Relaxed structures from a DFT study of vanadium (V, which isn't a vacancy) on Pb's site in PbZrO3 (Pbam)

They can include metastable forms and reference structures, such as a clean host or a free molecule. Learned potentials proposed many of the starting structures, and made any amorphous part.

A periodic cell (O96Pb31VZr32, charge +2, atomic moments summing to 0.9 μB), relaxed in r2SCAN:
160
Lattice="0 11.8259 -8.2202 0 -11.8259 -8.2202 -11.8314 0 -8.2202" pbc="T T T"
O -11.497 0.435 -21.976
O -10.502 -1.833 -20.55
V -11.28 1.587 -20.552
O -10.544 3.258 -20.549
O -11.497 0.438 -19.124
O -5.831 0.042 -18.866
O -11.777 5.89 -18.776
O -11.81 -5.868 -18.651
O -8.697 -0.144 -18.607
Zr -10.418 -7.377 -18.505
Zr -10.241 -1.446 -18.525
Zr -7.45 1.464 -18.523
Zr -10.395 4.358 -18.456
O -9.104 -3.102 -18.268
O -6.129 -2.804 -18.269
O -11.687 -8.969 -18.187
O -5.769 2.866 -18.217
O -8.764 3.002 -18.162
O -11.814 2.952 -18.017
Pb -10.584 -10.277 -16.474
Pb -7.636 -7.477 -16.455
Pb -10.096 -4.396 -16.456
Pb -7.13 -1.492 -16.456
O -10.687 -1.15 -16.483
Pb -4.726 1.54 -16.47
O -10.09 4.801 -16.471
O -7.728 7.028 -16.452
O -10.092 -7.026 -16.41
O -7.728 -4.799 -16.429
O -4.719 -1.182 -16.439
O -1.175 1.016 -16.438
O -7.084 1.109 -16.443
Pb -10.585 1.549 -16.408
Pb -7.637 4.35 -16.427
Pb -10.095 7.429 -16.424
O -10.688 10.675 -16.397
O -11.811 -8.878 -14.859
O -8.762 -8.822 -14.718
O -11.686 2.857 -14.694
O -5.767 2.853 -14.661
O -2.846 3.015 -14.685
O -8.724 3.061 -14.66
O -9.095 -3.151 -14.629
O -3.164 -3.119 -14.628
O -6.108 -2.844 -14.583
O -9.102 8.725 -14.612
O -0.276 -2.665 -14.509
Zr -1.569 1.502 -14.484
Zr -7.449 -10.362 -14.359
Zr -10.395 -7.468 -14.425
Zr -4.477 -7.378 -14.399
Zr -7.358 -4.429 -14.379
Zr -10.286 -1.476 -14.394
Zr -4.353 -1.462 -14.386
Zr -7.443 1.46 -14.393
Zr -10.417 4.449 -14.376
Zr -4.502 4.454 -14.383
Zr -7.338 7.378 -14.387
Zr -10.241 10.379 -14.356
O -8.832 -0.039 -14.258
O -8.698 11.683 -14.276
O -2.815 -0.091 -14.232
O -5.911 5.932 -14.241
O -11.81 5.958 -14.23
O -11.778 -5.938 -14.105
O -5.962 -5.947 -14.145
O -2.931 -5.903 -14.013
O -11.774 0.032 -14.014
O -5.863 0.021 -14.015
O -8.867 5.893 -14.015
O -2.906 5.862 -14.03
O -8.894 -6.045 -13.869
Pb -4.729 -10.392 -12.331
O -7.212 -10.006 -12.331
O -4.28 -7.733 -12.33
Pb -1.806 -7.362 -12.331
Pb -7.422 -7.234 -12.331
Pb -10.076 -4.482 -12.33
Pb -4.147 -4.434 -12.33
O -7.562 -4.096 -12.331
O -1.644 -4.018 -12.33
O -10.455 -1.785 -12.33
O -4.545 -1.833 -12.331
Pb -1.183 -1.649 -12.332
Pb -7.048 -1.487 -12.331
Pb -10.634 1.403 -12.33
Pb -4.781 1.493 -12.33
O -7.22 1.833 -12.33
O -1.266 1.947 -12.33
O -10.23 4.075 -12.33
O -4.315 4.084 -12.331
Pb -7.708 4.46 -12.331
Pb -1.76 4.571 -12.331
Pb -10.035 7.371 -12.33
Pb -4.105 7.436 -12.33
O -7.563 7.737 -12.33
O -4.569 9.967 -12.33
Pb -7.069 10.352 -12.329
O -8.893 -6.045 -10.792
O -2.93 -5.905 -10.648
O -11.774 0.033 -10.647
O -5.864 0.021 -10.646
O -8.867 5.892 -10.646
O -2.905 5.861 -10.631
O -5.96 -5.945 -10.516
O -2.817 -0.089 -10.429
O -8.834 -0.039 -10.402
O -5.91 5.934 -10.42
Zr -4.477 -7.378 -10.262
Zr -7.358 -4.429 -10.282
Zr -1.425 -4.424 -10.265
Zr -10.287 -1.476 -10.267
Zr -4.353 -1.462 -10.275
Zr -7.444 1.46 -10.268
Zr -4.502 4.454 -10.277
Zr -7.338 7.378 -10.274
Zr -1.385 7.355 -10.287
Zr -4.366 10.352 -10.28
Zr -1.568 1.502 -10.177
O -6.109 -2.843 -10.079
O -0.276 -2.665 -10.149
O -3.156 8.68 -10.073
O -0.19 9.017 -10.092
O -2.791 -8.765 -10.01
O -9.096 -3.152 -10.032
O -3.166 -3.12 -10.034
O -5.769 2.854 -10
O -2.848 3.014 -9.976
O -8.726 3.06 -10
Pb -1.255 10.274 -8.269
Pb -1.71 -7.435 -8.232
O -4.168 -7.015 -8.224
O -1.718 -4.719 -8.215
Pb -4.171 -4.367 -8.2
Pb -1.255 -1.551 -8.171
Pb -7.13 -1.492 -8.204
O -4.719 -1.182 -8.223
O -1.175 1.015 -8.223
O -7.084 1.11 -8.218
Pb -4.725 1.54 -8.192
Pb -1.708 4.389 -8.21
O -4.17 4.811 -8.217
O -1.718 7.108 -8.226
Pb -4.17 7.458 -8.24
O -3.153 -3.144 -6.369
O -6.126 -2.806 -6.392
O -5.768 2.865 -6.444
O -2.789 3.062 -6.43
O -0.188 -2.81 -6.35
Zr -1.385 -4.471 -6.154
Zr -4.366 -1.473 -6.161
Zr -1.425 7.402 -6.176
Zr -1.523 1.457 -6.15
O -2.894 -0.055 -6.002
O -5.831 0.041 -5.795
O -1.635 -4.107 -4.111
Pb -1.136 -1.502 -4.11
O -1.305 1.831 -4.11
O -2.893 -0.057 -2.218
Zr -1.524 1.457 -2.071

A periodic cell (O96Pb31VZr32, charge +3), relaxed in r2SCAN:
160
Lattice="0 11.8259 -8.2202 0 -11.8259 -8.2202 -11.8314 0 -8.2202" pbc="T T T"
Zr -10.274 -1.358 -22.547
O -11.617 2.8 -22.308
O -10.037 1.205 -20.609
O -10.624 -1.622 -20.515
V -11.168 2.345 -20.549
O -10.23 3.957 -20.534
O -5.886 0.039 -18.865
O -11.83 -5.881 -18.71
O -11.57 2.699 -18.722
Zr -10.396 -7.339 -18.526
Zr -10.191 -1.601 -18.501
Zr -7.516 1.437 -18.531
O -8.811 -0.123 -18.445
Zr -10.358 4.505 -18.429
O -9.078 -3.161 -18.272
O -6.134 -2.801 -18.281
O -5.738 2.839 -18.267
O -8.617 3.154 -18.273
Pb -7.588 -7.5 -16.47
O -10.144 -7.063 -16.45
Pb -7.153 -1.478 -16.459
O -10.716 -1.171 -16.534
O -7.072 1.163 -16.469
Pb -4.729 1.51 -16.513
O -7.748 -4.788 -16.44
Pb -10.073 -4.439 -16.386
O -4.764 -1.143 -16.445
Pb -7.617 4.338 -16.428
O -10.111 4.701 -16.442
O -7.724 7.166 -16.448
Pb -10.111 7.682 -16.386
O -10.466 10.198 -16.444
Pb -10.512 1.365 -16.152
O -8.697 -8.735 -14.705
O -3.134 -3.086 -14.662
O -0.021 -0.047 -14.664
O -8.691 3.069 -14.663
O -9.089 -3.105 -14.63
O -6.095 -2.835 -14.605
O -5.737 2.828 -14.643
O -0.214 -2.824 -14.482
O -11.629 2.826 -14.516
O -2.728 3.105 -14.457
O -9.132 8.682 -14.453
Zr -7.485 -10.339 -14.355
Zr -4.508 -7.374 -14.381
Zr -10.319 -7.335 -14.431
Zr -7.332 -4.438 -14.388
Zr -10.311 -1.469 -14.403
Zr -4.386 -1.476 -14.406
O -8.898 0.027 -14.434
Zr -1.532 1.405 -14.411
Zr -7.429 1.458 -14.398
Zr -4.506 4.439 -14.391
Zr -10.404 4.466 -14.396
Zr -7.322 7.397 -14.4
O -5.932 -5.92 -14.268
O -2.955 0 -14.271
O -11.74 0.096 -14.348
O -5.899 5.934 -14.296
O -11.815 5.93 -14.194
O -8.919 -5.931 -13.972
O -2.928 -5.94 -14.027
O -5.905 0.008 -14.012
O -8.852 5.894 -14
O -2.945 5.921 -13.991
Pb -10.02 7.367 -12.472
Pb -1.222 -1.696 -12.403
O -10.57 -1.633 -12.361
Pb -4.79 1.477 -12.391
O -10.132 4.033 -12.351
Pb -7.683 4.455 -12.353
Pb -1.858 4.57 -12.416
Pb -7.013 10.293 -12.376
Pb -4.774 -10.372 -12.292
O -7.168 -9.973 -12.337
O -4.343 -7.703 -12.343
Pb -1.825 -7.363 -12.287
Pb -10.019 -4.425 -12.281
Pb -4.153 -4.419 -12.287
O -7.546 -4.12 -12.349
O -1.693 -4.025 -12.337
O -4.542 -1.82 -12.343
Pb -7.007 -1.526 -12.289
O -1.028 1.441 -12.289
Pb -10.67 1.643 -12.339
O -7.247 1.821 -12.34
O -4.359 4.12 -12.335
Pb -4.147 7.43 -12.342
O -7.503 7.727 -12.328
O -4.552 10.022 -12.336
Pb -7.565 -7.363 -12.214
O -8.911 -5.947 -10.718
O -2.955 -5.879 -10.671
O -5.859 0.029 -10.674
O -8.845 5.879 -10.684
O -2.943 5.911 -10.72
O -0.006 5.881 -10.48
O -5.983 -5.96 -10.447
O -2.804 -0.063 -10.415
O -5.892 5.943 -10.386
Zr -1.559 -10.369 -10.302
Zr -4.504 -7.379 -10.28
Zr -7.332 -4.404 -10.267
Zr -1.414 -4.428 -10.27
Zr -10.274 -1.47 -10.303
Zr -4.355 -1.444 -10.27
O -8.859 0.003 -10.304
Zr -7.426 1.478 -10.278
Zr -1.645 1.572 -10.251
Zr -4.512 4.471 -10.293
Zr -7.33 7.357 -10.285
Zr -1.426 7.358 -10.281
Zr -4.383 10.355 -10.263
O -2.749 -8.688 -10.165
O -9.088 -3.15 -10.206
O -6.08 -2.823 -10.167
O -0.292 -2.648 -10.177
O -11.598 2.818 -10.228
O -0.222 9.018 -10.226
O -11.779 0.047 -10.11
O -2.805 3.096 -10.103
O -3.172 8.699 -10.057
O -3.175 -3.11 -10.047
O -5.76 2.872 -9.989
O -8.707 3.06 -9.997
Pb -10.644 1.426 -8.455
O -1.106 1.245 -8.34
O -1.269 -10.151 -8.208
Pb -1.756 -7.598 -8.228
O -4.096 -7.126 -8.224
O -1.736 -4.704 -8.237
Pb -4.159 -4.353 -8.236
Pb -7.195 -1.404 -8.162
O -4.744 -1.179 -8.239
O -7.055 1.118 -8.219
Pb -4.733 1.535 -8.158
O -4.083 4.797 -8.234
O -1.747 7.037 -8.233
Pb -4.2 7.471 -8.226
Pb -1.097 10.317 -8.166
Pb -1.273 -1.509 -8.138
Pb -1.777 4.453 -8.116
O -5.778 2.865 -6.481
O -3.169 -3.116 -6.432
O -2.772 3.078 -6.41
O -6.145 -2.755 -6.336
O -0.234 -2.773 -6.333
O -8.654 -0.181 -6.261
Zr -1.415 -4.47 -6.197
Zr -4.375 -1.446 -6.186
Zr -1.528 1.452 -6.177
Zr -1.444 7.364 -6.175
O -2.873 -0.061 -6.147
O -0.005 -5.941 -5.997
O -5.831 0.07 -5.819
O -1.663 -4.033 -4.138
Pb -1.191 -1.676 -4.087
O -1.27 1.641 -4.126
O -2.945 -0.01 -2.126

A periodic cell (O48Pb15VZr16, charge +3), relaxed in r2SCAN with forces of up to 0.22 eV/Å left:
80
Lattice="-5.9157 0 8.2202 5.9157 0 8.2202 0 11.8259 0" pbc="T T T"
O -0.059 3.043 1.774
Zr 1.404 4.396 2.027
Zr -1.382 7.368 2.013
O -0.305 9.206 1.953
Zr -1.514 1.578 2.138
O 0.195 6.103 2.176
O 0.538 0.62 3.145
Pb 1.769 7.208 3.934
Pb -1.321 10.107 3.929
O -1.839 1.752 4.141
O 1.718 4.342 4.054
O -1.59 7.754 4.111
O 1.285 9.964 4.107
Pb -1.761 4.444 4.225
V 0.89 0.962 4.828
O 2.406 0.397 5.505
O 0.43 2.447 5.619
O -0.18 11.752 5.726
O -3.06 6.003 5.791
O 2.845 6.003 5.897
O -0.156 5.694 6.02
Zr 1.516 4.461 6.088
Zr 1.489 10.105 6.149
Zr -1.788 1.479 6.175
Zr -1.438 7.327 6.171
O -3.308 0.224 6.268
O 3.219 3.16 6.332
O -2.668 3.251 6.399
O -0.052 8.855 6.443
O 2.972 8.863 6.383
O -3.011 8.901 6.453
O -1.142 1.379 8.142
O 1.326 10.737 8.13
O 4.707 1.124 8.238
Pb -4.696 1.444 8.209
Pb 4.199 4.379 8.191
O 1.724 4.72 8.189
O -4.133 4.778 8.206
O -1.73 7.082 8.211
O 4.165 7.056 8.226
Pb 1.775 7.298 8.225
Pb -4.161 7.413 8.168
Pb 4.625 10.369 8.158
Pb -1.731 4.43 8.319
Pb -1.27 10.304 8.282
O -4.838 10.771 8.342
Pb 1.236 1.443 8.467
O 2.975 2.91 9.983
O -3.154 8.745 10.039
O -0.22 9.148 10.043
O 0.084 2.962 10.13
O -2.833 3.062 10.078
O 2.717 8.654 10.139
Zr 1.612 10.389 10.217
O -2.711 11.637 10.23
O 0.245 0.214 10.344
Zr -1.537 1.483 10.262
Zr 1.459 4.448 10.268
Zr -1.367 7.383 10.261
Zr -4.294 10.337 10.336
O 3.273 11.611 10.32
O 0.191 6.08 10.384
O -2.827 5.911 10.55
O 3.066 5.862 10.631
Pb -1.766 4.354 12.229
Pb 1.782 7.392 12.176
Pb -1.155 10.285 12.22
Pb 1.263 1.588 12.269
O -1.29 1.728 12.304
O 1.655 4.062 12.338
O -1.525 7.756 12.315
O 1.323 10.167 12.322
O -0.35 11.575 14.186
O -0.143 5.736 14.283
Zr -1.457 1.516 14.361
Zr 1.42 4.472 14.383
Zr -1.394 7.363 14.355
Zr 1.439 10.311 14.414
O 0.252 2.683 14.544
O 0.002 8.809 14.694

A periodic cell (O96Pb31VZr32, charge +1, atomic moments summing to 1.8 μB), relaxed in r2SCAN:
160
Lattice="0 11.8259 -8.2202 0 -11.8259 -8.2202 -11.8314 0 -8.2202" pbc="T T T"
Zr -10.275 -1.39 -22.556
O -11.51 0.418 -21.942
O -10.416 3.509 -20.593
O -10.485 -1.877 -20.55
V -11.255 1.651 -20.352
O -11.66 0.217 -19.051
O -5.865 0.008 -18.88
O -11.813 5.85 -18.74
O -11.816 -5.878 -18.648
O -8.78 -0.065 -18.627
Zr -10.378 4.366 -18.555
Zr -10.416 -7.371 -18.494
Zr -10.271 -1.434 -18.526
Zr -7.438 1.464 -18.518
O -11.644 2.729 -18.378
O -9.092 -3.097 -18.265
O -6.111 -2.824 -18.258
O -11.666 -8.989 -18.203
O -5.722 2.827 -18.239
O -8.689 3.049 -18.208
Pb -7.677 -7.46 -16.458
Pb -10.098 -4.415 -16.458
Pb -7.115 -1.516 -16.453
O -10.675 -1.127 -16.464
Pb -10.592 1.52 -16.455
O -10.117 4.714 -16.496
O -7.733 7.029 -16.455
Pb -10.586 -10.258 -16.433
O -10.062 -7.034 -16.424
O -7.723 -4.787 -16.43
O -4.72 -1.177 -16.441
O -1.156 1.02 -16.427
O -7.078 1.119 -16.444
Pb -4.697 1.538 -16.446
Pb -7.67 4.355 -16.432
Pb -10.095 7.455 -16.404
O -10.689 10.68 -16.399
O -11.799 -8.862 -14.859
O -8.74 -8.817 -14.734
O -2.814 3.021 -14.662
O -9.103 -3.156 -14.605
O -3.172 -3.131 -14.636
O -6.114 -2.834 -14.603
O -11.653 2.819 -14.643
O -5.745 2.834 -14.641
O -8.703 3.069 -14.638
O -9.11 8.744 -14.618
O -0.275 -2.668 -14.527
Zr -7.442 -10.357 -14.365
Zr -4.48 -7.379 -14.38
Zr -7.35 -4.443 -14.384
Zr -10.288 -1.473 -14.389
Zr -4.349 -1.465 -14.385
Zr -7.44 1.462 -14.395
Zr -1.513 1.48 -14.416
Zr -10.424 4.446 -14.402
Zr -4.496 4.45 -14.382
Zr -7.346 7.377 -14.389
Zr -10.39 -7.467 -14.348
O -8.839 -0.032 -14.26
O -8.681 11.68 -14.297
O -11.76 -5.911 -14.152
O -5.937 -5.935 -14.164
O -2.81 -0.101 -14.25
O -5.907 5.934 -14.245
O -11.814 5.955 -14.243
O -2.925 -5.914 -14.01
O -11.795 0.01 -14.008
O -5.864 0.015 -14.019
O -8.875 5.894 -14.047
O -2.916 5.876 -14.039
O -8.861 -6.023 -13.903
Pb -10.06 -4.43 -12.36
Pb -7.066 10.362 -12.353
Pb -4.726 -10.385 -12.322
O -7.205 -10.003 -12.337
O -4.273 -7.742 -12.327
Pb -1.796 -7.364 -12.323
Pb -7.488 -7.284 -12.322
Pb -4.133 -4.441 -12.332
O -7.562 -4.082 -12.333
O -1.642 -4.034 -12.328
O -10.465 -1.809 -12.328
O -4.562 -1.849 -12.337
Pb -1.156 -1.555 -12.3
Pb -7.053 -1.482 -12.344
Pb -10.654 1.448 -12.336
Pb -4.777 1.488 -12.327
O -7.223 1.823 -12.332
O -1.352 1.912 -12.319
O -10.222 4.08 -12.336
O -4.298 4.087 -12.326
Pb -7.737 4.446 -12.343
Pb -1.775 4.499 -12.302
Pb -10.04 7.4 -12.345
Pb -4.101 7.411 -12.329
O -7.563 7.73 -12.337
O -4.565 9.962 -12.334
O -8.887 -6.025 -10.794
O -2.941 -5.91 -10.653
O -11.798 0.005 -10.654
O -5.885 0.002 -10.661
O -8.869 5.894 -10.645
O -2.933 5.885 -10.628
O -5.964 -5.959 -10.493
O -2.881 -0.092 -10.426
O -8.844 -0.034 -10.399
O -5.917 5.924 -10.411
Zr -1.52 -10.373 -10.268
Zr -4.474 -7.382 -10.256
Zr -7.359 -4.441 -10.283
Zr -1.428 -4.431 -10.269
Zr -10.294 -1.472 -10.257
Zr -4.388 -1.49 -10.272
Zr -7.443 1.454 -10.273
Zr -4.508 4.454 -10.278
Zr -1.387 7.347 -10.284
Zr -7.351 7.38 -10.28
Zr -4.368 10.349 -10.284
Zr -1.6 1.457 -10.207
O -6.114 -2.854 -10.068
O -0.263 -2.704 -10.11
O -3.146 8.693 -10.062
O -0.182 8.994 -10.073
O -2.771 -8.761 -10.002
O -9.097 -3.148 -10.028
O -3.172 -3.126 -10.031
O -5.732 2.821 -10.026
O -8.704 3.067 -10.029
O -2.796 3.065 -9.996
Pb -1.26 10.286 -8.267
Pb -1.698 -7.464 -8.19
O -4.166 -7.038 -8.218
O -1.728 -4.723 -8.215
Pb -4.16 -4.385 -8.191
Pb -1.239 -1.562 -8.167
Pb -7.151 -1.501 -8.189
O -4.733 -1.17 -8.22
O -7.063 1.112 -8.222
O -1.163 1.106 -8.225
Pb -4.717 1.526 -8.196
Pb -1.757 4.415 -8.195
O -4.129 4.793 -8.211
O -1.735 7.072 -8.222
Pb -4.172 7.452 -8.246
O -3.147 -3.127 -6.383
O -6.126 -2.807 -6.395
O -0.19 -2.812 -6.375
O -5.738 2.842 -6.427
O -2.767 3.084 -6.409
Zr -1.387 -4.478 -6.152
Zr -4.364 -1.471 -6.163
Zr -1.423 7.415 -6.162
Zr -1.52 1.464 -6.146
O -2.908 -0.037 -6.021
O -5.84 0.028 -5.785
O -1.63 -4.103 -4.109
Pb -1.135 -1.487 -4.107
O -1.31 1.829 -4.1
O -2.918 -0.037 -2.209

A periodic cell (O96Pb31VZr32, charge +1, atomic moments summing to 1.8 μB), relaxed in r2SCAN:
160
Lattice="0 11.8259 -8.2202 0 -11.8259 -8.2202 -11.8314 0 -8.2202" pbc="T T T"
O -11.652 0.214 -22.047
V -11.259 1.641 -20.742
O -10.479 -1.886 -20.55
O -10.422 3.502 -20.509
O -11.501 0.418 -19.158
O -5.825 0.032 -18.875
O -11.757 5.91 -18.73
O -11.802 -5.86 -18.635
O -8.669 -0.161 -18.578
Zr -10.429 -7.383 -18.477
Zr -10.278 -1.395 -18.545
Zr -7.442 1.468 -18.516
Zr -10.385 4.35 -18.533
O -9.119 -3.094 -18.262
O -6.142 -2.795 -18.285
O -11.672 -8.994 -18.218
O -5.751 2.849 -18.221
O -8.747 2.997 -18.142
O -11.806 2.962 -18.023
Pb -7.671 -7.474 -16.457
Pb -10.098 -4.384 -16.477
Pb -7.161 -1.486 -16.48
O -10.689 -1.148 -16.481
Pb -4.718 1.538 -16.462
O -10.061 4.793 -16.458
O -7.723 7.037 -16.454
Pb -10.6 -10.312 -16.432
O -10.115 -7.112 -16.384
O -7.728 -4.798 -16.422
O -4.728 -1.195 -16.441
O -7.063 1.092 -16.438
O -1.165 1.087 -16.436
Pb -10.59 1.561 -16.439
Pb -7.675 4.363 -16.413
Pb -10.102 7.393 -16.421
O -10.681 10.689 -16.416
O -8.689 -8.783 -14.672
O -11.677 2.845 -14.688
O -5.743 2.828 -14.653
O -2.812 3.04 -14.682
O -9.097 -3.153 -14.632
O -3.178 -3.137 -14.615
O -6.114 -2.856 -14.577
O -8.714 3.051 -14.639
O -9.1 8.716 -14.612
O -11.651 -9.097 -14.514
O -0.27 -2.697 -14.539
Zr -1.599 1.452 -14.454
Zr -7.436 -10.366 -14.362
Zr -4.474 -7.384 -14.405
Zr -7.359 -4.439 -14.379
Zr -10.29 -1.476 -14.402
Zr -4.389 -1.491 -14.389
Zr -7.441 1.451 -14.387
Zr -10.418 4.45 -14.384
Zr -4.507 4.457 -14.379
Zr -7.351 7.38 -14.381
Zr -10.269 10.387 -14.355
Zr -10.373 -7.47 -14.324
O -8.826 -0.051 -14.262
O -5.909 5.929 -14.259
O -8.77 11.748 -14.262
O -2.866 -0.109 -14.23
O -11.802 5.96 -14.236
O -11.805 -5.98 -14.136
O -5.969 -5.965 -14.148
O -2.913 5.858 -14.051
O -2.93 -5.922 -14.009
O -11.781 0.018 -14.007
O -5.87 0.006 -14.001
O -8.856 5.878 -14.027
O -8.888 -6.028 -13.86
Pb -1.164 -1.559 -12.37
Pb -1.771 4.499 -12.351
Pb -4.719 -10.39 -12.342
O -7.203 -10.013 -12.323
O -4.266 -7.748 -12.333
Pb -1.801 -7.363 -12.331
Pb -7.468 -7.269 -12.343
Pb -10.053 -4.45 -12.303
Pb -4.14 -4.429 -12.329
O -7.571 -4.08 -12.328
O -1.638 -4.036 -12.331
O -4.554 -1.857 -12.323
O -10.452 -1.798 -12.333
Pb -7.058 -1.49 -12.314
Pb -10.65 1.423 -12.328
Pb -4.776 1.477 -12.335
O -7.217 1.818 -12.328
O -1.358 1.905 -12.341
O -10.22 4.085 -12.323
O -4.301 4.083 -12.334
Pb -7.749 4.448 -12.317
Pb -10.044 7.404 -12.318
Pb -4.097 7.449 -12.331
O -7.567 7.725 -12.324
O -4.561 9.954 -12.327
Pb -7.069 10.349 -12.299
O -8.864 -6.027 -10.765
O -11.776 0.028 -10.653
O -2.913 -5.929 -10.647
O -5.853 0.018 -10.641
O -2.895 5.85 -10.602
O -8.863 5.88 -10.602
O -5.938 -5.935 -10.511
O -8.822 -0.053 -10.4
O -2.811 -0.108 -10.414
O -5.898 5.942 -10.41
Zr -4.483 -7.381 -10.28
Zr -7.352 -4.442 -10.276
Zr -1.423 -4.413 -10.276
Zr -10.286 -1.48 -10.27
Zr -4.349 -1.466 -10.276
Zr -7.439 1.457 -10.265
Zr -4.497 4.453 -10.28
Zr -1.383 7.337 -10.29
Zr -7.346 7.376 -10.27
Zr -4.362 10.356 -10.273
Zr -1.516 1.474 -10.241
O -9.107 -3.163 -10.055
O -6.121 -2.833 -10.07
O -0.274 -2.669 -10.13
O -3.168 8.673 -10.08
O -0.203 9.024 -10.088
O -2.784 -8.76 -10.017
O -3.179 -3.141 -10.035
O -5.756 2.842 -10.006
O -2.824 3.005 -9.985
O -8.714 3.053 -10.02
Pb -1.703 4.357 -8.26
Pb -4.162 7.441 -8.257
Pb -1.241 10.257 -8.268
Pb -1.768 -7.416 -8.24
O -4.136 -7.03 -8.232
O -1.731 -4.739 -8.216
Pb -4.175 -4.372 -8.184
Pb -7.121 -1.505 -8.203
Pb -1.255 -1.549 -8.172
O -4.715 -1.198 -8.22
O -1.157 1.01 -8.233
O -7.078 1.105 -8.216
Pb -4.698 1.547 -8.216
O -4.172 4.792 -8.219
O -1.726 7.126 -8.228
O -2.782 3.052 -6.452
O -3.159 -3.153 -6.36
O -6.116 -2.821 -6.394
O -0.185 -2.828 -6.354
O -5.727 2.83 -6.428
Zr -1.382 -4.492 -6.156
Zr -4.367 -1.477 -6.159
Zr -1.519 1.453 -6.171
Zr -1.429 7.39 -6.171
O -2.906 -0.05 -6.004
O -5.85 0.011 -5.782
O -1.638 -4.112 -4.112
Pb -1.137 -1.502 -4.109
O -1.312 1.826 -4.12
O -2.89 -0.056 -2.209
Zr -1.52 1.464 -2.075

A periodic cell (O48Pb15VZr16, charge +1, atomic moments summing to 1.8 μB), relaxed in r2SCAN with forces of up to 0.11 eV/Å left:
80
Lattice="-5.9157 0 8.2202 5.9157 0 8.2202 0 11.8259 0" pbc="T T T"
O -0.029 8.844 1.692
Zr -1.385 7.363 2.047
Zr 1.481 4.394 2.1
O -0.056 5.767 2.232
O -0.194 11.608 2.245
O 0.355 2.59 2.302
O -1.405 1.812 4.11
Pb -1.8 4.51 4.059
O -1.605 7.757 4.094
O 1.326 9.988 4.09
O 1.679 3.79 4.155
Pb 1.799 7.453 4.161
Pb -1.129 10.383 4.192
V 0.579 2.078 4.293
O 0.289 0.372 5.482
O 2.998 5.887 5.707
O -2.89 5.888 5.821
O 0.103 2.944 6.045
O 0.123 6.039 5.974
Zr 1.577 10.474 6.114
O -2.773 11.709 6.091
O 3.149 11.738 6.095
Zr -1.525 1.479 6.222
Zr 4.406 1.521 6.153
Zr 1.488 4.502 6.17
Zr -1.377 7.424 6.178
Zr -4.343 10.368 6.169
O 2.72 8.751 6.343
O -0.265 9.185 6.321
O -3.178 8.67 6.367
O -2.818 3.011 6.452
O 3.135 3.078 6.466
O -1.071 1.188 8.204
O 4.829 1.361 8.235
Pb -4.644 1.452 8.156
Pb -1.748 4.41 8.205
Pb 4.19 4.36 8.217
O 1.756 4.762 8.207
O -1.727 7.049 8.221
O 4.14 7.039 8.192
Pb 1.779 7.523 8.232
O -4.661 10.718 8.202
O 1.158 10.765 8.159
O -4.186 4.667 8.261
Pb -4.176 7.496 8.271
Pb -1.229 10.316 8.31
Pb 4.743 10.309 8.333
Pb 1.361 1.447 8.358
O -2.649 3.157 10.008
O 3.229 3.153 10.032
O -3.073 8.777 10.008
O -0.053 8.9 9.973
O 2.912 8.854 9.954
O 0.312 2.731 10.132
O 2.799 0.17 10.236
O -3.006 0.073 10.336
Zr 4.409 1.44 10.268
Zr -1.528 1.463 10.288
Zr 1.439 4.472 10.268
Zr -1.407 7.401 10.288
Zr -4.369 10.405 10.3
Zr 1.528 10.36 10.277
O -0.101 5.801 10.448
O 2.918 5.966 10.625
O -0.071 11.737 10.583
O -2.997 5.879 10.707
Pb 1.183 1.586 12.3
O -1.298 1.787 12.322
O 1.663 4.099 12.33
Pb -1.673 4.488 12.273
O -1.606 7.777 12.32
O 1.404 10.034 12.312
Pb 1.826 7.425 12.433
Pb -1.134 10.43 12.456
O 0.102 0.048 14.066
O 0.045 5.958 14.204
Zr 1.438 4.461 14.395
Zr -1.4 7.406 14.375
O 0.209 2.843 14.514
O -0.171 9.028 14.586

A periodic cell (O48Pb15VZr16, charge -2, atomic moments summing to 2.6 μB), relaxed in r2SCAN with forces of up to 0.16 eV/Å left:
80
Lattice="-5.9157 0 8.2202 5.9157 0 8.2202 0 11.8259 0" pbc="T T T"
O 0.056 2.923 1.67
O -0.257 9.065 1.877
Zr -1.43 7.375 2.019
Zr -1.399 1.435 2.097
Zr 1.416 4.435 2.059
O 0.05 5.966 2.129
O 0.11 0.062 2.317
Pb -1.192 10.374 3.947
O 1.683 4.199 4.048
O -1.784 1.757 4.064
Pb -1.761 4.418 4.122
Pb 1.837 7.476 4.114
O -1.661 7.773 4.074
O 1.368 9.929 4.07
O -2.874 5.822 5.749
O 0.086 0.093 5.781
O 3.019 5.881 5.783
O 2.952 0.031 5.88
O 0.057 6.024 5.937
V 1.523 1.577 5.972
Zr -1.501 1.464 6.142
O 0.008 2.989 6.073
Zr 1.407 4.508 6.115
Zr -1.423 7.428 6.126
Zr -4.362 10.357 6.146
Zr 1.504 10.366 6.097
O -2.899 11.755 6.099
O 3.06 3.03 6.213
O 2.752 8.699 6.265
O -3.17 8.681 6.355
O -0.173 9.026 6.373
O -2.87 3.002 6.512
O -1.178 1.145 8.215
O 4.61 1.091 8.185
Pb -4.625 1.59 8.231
Pb 4.183 4.322 8.196
Pb -1.8 4.368 8.237
O -4.153 4.831 8.178
O 1.746 4.823 8.167
O -1.77 7.079 8.169
O 4.146 7.112 8.19
Pb -4.173 7.455 8.213
Pb 1.704 7.501 8.161
Pb 4.711 10.358 8.246
O -4.729 10.582 8.203
O 1.284 10.564 8.187
Pb -1.2 10.386 8.277
Pb 1.524 1.37 8.684
O -2.915 2.961 9.878
O 3.124 3.072 9.88
O -3.17 8.678 10.044
O -0.163 8.982 10.009
O 0.112 2.913 10.077
O 2.672 8.606 10.065
Zr 1.448 4.48 10.213
Zr -1.408 7.377 10.227
Zr -1.558 1.467 10.25
Zr -4.365 10.407 10.277
Zr 1.576 10.38 10.257
O -2.856 11.719 10.297
O 0.122 6.009 10.385
O 3.367 11.396 10.425
O -2.82 5.773 10.485
O 3.042 5.839 10.646
O -0.113 11.674 10.622
Pb 1.349 1.55 12.123
Pb 1.79 7.449 12.249
O -1.292 1.811 12.275
O 1.681 3.999 12.293
Pb -1.819 4.476 12.345
O -1.627 7.671 12.279
O 1.387 10 12.303
Pb -1.16 10.382 12.303
O -0.002 11.78 14.023
O 0.045 5.926 14.184
Zr -1.425 1.458 14.32
Zr 1.444 4.449 14.357
Zr -1.391 7.388 14.359
O -0.15 8.967 14.539
O 0.118 2.889 14.698
